First-principles data

## ScNbO4 in C2/m, no. 12, +0.8% biaxial strain parallel to (001)
HSE06 results
theoretical E_gap: 4.86 eV
experimental value: ScNbO4 (P2/c): optical gap = 4.8 eV (from a fit with excitons, not a Tauc plot, at room temperature, by diffuse reflectance, on a powder)

## ScAuO3 in Cmmm, no. 65
r2SCANh results
theoretical E_gap: 1.75 eV